DFT results

Task: estimate the r2SCAN result for ScAgCr2O8 [I-4m2, No. 119] (external pressure of 4 GPa).
Answer: cell volume per atom 12.0 Å³ per atom

Q: What does r2SCAN give for Ta2RuCo3 [R-3m, No. 166]?
A: The cell volume per atom is 13.1 Å³ per atom.

Task: estimate the PBEsol result for Ag7Zr6F31 [R-3, No. 148] (uniaxially strained by +1% along [11-20]).
Answer: cell volume per atom 12.4 Å³ per atom
As measured, unstrained Ag7Zr6F31 (R-3) has a volume of 12.61 Å³/atom (diffraction).

Q: What does TM give for Cd5S4Se [I4/m] (-1% uniaxial strain along [001])?
A: The cell volume per atom is 20.4 Å³ per atom.